SrH2 (space group P42/mnm) / HSE / volume: 19.9 Å³ per atom [observed: SrH2 (Pnma): volume = 14.93 Å³/atom (293 K, diffraction)]
Ruddlesden–Popper KLaTiO4 / HSE / volume: 14.2 Å³ per atom [observed: volume = 14.20 Å³/atom (298 K, diffraction)]